Measurements on MgZnO2 (alloy, P63mc) find a band gap of 4.5 eV (film). MgZnO2 (No. 156) (uniaxial [0001] strain of -3%) was studied in GLLB-SC, where its computed smallest direct gap equals 3.990 eV.